First-principles data

Formula & Symmetry & Case & Functional & Remark & Result & experiment \\
\hline
Hg2Zn3S2Te3 & Cm & Cu substituting for Zn (site 1 of 3), 1 in 9 & MACE-MPA-0 (machine-learned potential) & - & substitution energy 0.83 eV & - \\
monoclinic ZrTiPt2Te8 & P2/m & Bi_Te (site 2 of 4), 12.5% Bi & rev-vdW-DF2 & - & density of states within about 0.4 eV of the Fermi level 0.499 states/eV per atom & - \\
monoclinic zirconium oxide & - & Y_Zr, 1 in 8 & revTPSS & - & calculated widest gap near the Fermi level 3.920 eV; calculated gap between filled and empty levels 0.000 eV & undoped ZrO2 (P21/c): band gap 5.5 eV \\
Ge5STe4 & Cm & neutral Ge vacancy (site 2 of 5), 30-atom cell, from the pure elements & PET-OMAD-S (machine-learned potential) & - & formation energy 0.16 eV & - \\
Al2Cu & P-3m1 & (0001) surface, 18.7 Å film & GGA-PBEsol & - & density of states within about 0.2 eV of the Fermi level 0.394 states/eV per atom & - \\
MoS2 & - & sheet & HSE & - & ionization energy 6.30 eV & - \\
PbSi2Ge3 & P3m1 & P substituting for Ge (next to 1 Pb and 3 Si), under +0.75% of biaxial strain in the (0001) plane ({111} on the underlying cubic axes), 1 in 12 & GGA-PBE & - & density of states within about 0.4 eV of the Fermi level 0.239 states/eV per atom & - \\
tetragonal thallium indium telluride & - & Te_i^{0}, 32-atom cell & r²SCAN & - & largest shift of a host atom 0.918 Å & - \\
cubic CuAg3I4 & P-43m & - & r²SCAN & - & calculated band gap 1.61 eV & - \\
dhcp aluminium & - & Al_i^{0}, 36-atom cell, from the pure elements & LDA & doubtful: it includes the strain energy of another functional's geometry & formation energy 3.04 eV & - \\
orthorhombic tantalum(V) oxide & Cmmm & - & PW91 & - & calculated smallest direct gap 2.860 eV & Ta2O5 (Amm2): band gap 4.0 eV (powder, diffuse reflectance) \\
rhombohedral ordered InP0.5As0.5(11-20) & R3m & 8.6 Å film & PW91 & - & calculated smallest direct gap 0.973 eV & - \\
monoclinic GeCSi6 & Cm & - & GGA-PBE & - & shortest distance between two atoms 1.917 Å & - \\
orthorhombic GaAlAsP & I212121 & - & GGA-PBE & - & density 3.792 g/cm³; mean distance to the nearest neighbour 2.411 Å; lattice constant a 5.623 Å; lattice constant b 5.624 Å; lattice constant c 11.22 Å; mean distance from As to its 4 nearest neighbours 2.475 Å & - \\
trigonal InGaAlP3 & P3m1 & Cd_In, under +1% of biaxial strain in the (0001) plane (on the ordered crystal's own axes), 1 in 4 & GGA-PBE & doubtful: it includes the strain energy of another functional's geometry & substitution energy 0.87 eV & - \\
trigonal Ba2MnCoO6 & P-3m1 & - & PET-OMat-S (machine-learned potential) & - & volume 14.0 Å³/atom & - \\
A15 Ta3Sn & - & - & GGA-PBE & doubtful: the average over energy may be far from the value at the Fermi level itself, and can even change the other way & density of states within about 0.4 eV of the Fermi level 0.914 states/eV per atom & - \\
trigonal WMo3Se6Te2 & P3m1 & - & PBE0@PBE & - & calculated widest gap near the Fermi level 1.811 eV; calculated gap between filled and empty levels 1.811 eV & - \\
orthorhombic AlInPAs & I212121 & - & r²SCAN & doubtful: it includes the strain energy of another functional's geometry & formation energy -0.54 eV/atom & - \\
tetragonal TiTaAl6 & P4/mmm & W_Ti, under +1% of biaxial strain in the (001) plane, 1 in 4 & GGA-PBEsol & - & density of states within about 0.4 eV of the Fermi level 0.279 states/eV per atom & - \\
Cd3SeTe2 & C2 & - & r²SCAN & doubtful: the average over energy may be far from the value at the Fermi level itself, and can even change the other way & density of states within about 0.4 eV of the Fermi level 0.004 states/eV per atom & - \\
trigonal Si5C(11-20) & P3m1 & 7.2 Å film & GGA-PBE & - & density of states within about 0.2 eV of the Fermi level 0.198 states/eV per atom & - \\
rhombohedral sodium yttrium chloride(11-20) & R-3 & 7.0 Å film & PET-MAD-S 1.6 (machine-learned potential) & - & surface energy 0.30 J/m2 & - \\
tetragonal ScTaRuFe(110) & P4mm & 8.7 Å film & SevenNet-l3i5 (machine-learned potential) & - & surface energy 1.59 J/m2 & - \\